Simulation summary

## YNiIn in P-62m
MACE-MPA-0 (machine-learned potential) results
volume: 20.5 Å³/atom

## ZrPdAg in I4mm, (110) slab, 7.4-Å-thick slab
mBEEF results
work function: 4.25 eV

## TaGe2 in P3212, neutral Ta vacancy, 27-atom cell, Ge-rich
r²SCAN results
formation energy: 1.76 eV

## Zr8N3O2 in C2/m
PBEsol results
elastic Debye temperature: 528.8 K

## AgCu3 in R-3m
r²SCAN results
lattice constant a: 2.670 Å
lattice constant c: 50.85 Å

## V2Al3 in P4132
r²SCAN results
volume: 14.9 Å³/atom

## Cd2HgS2Te in I-4m2
PBEsol results
formation energy: -0.38 eV/atom

## Cu2Bi2O2SSe in P4mm
r²SCAN+D3(BJ) results
theoretical band gap: 0.76 eV
lab value: BiCuOS0.5Se0.5 (alloy, P4/nmm): band gap = 0.89 eV (infrared diffuse reflectance)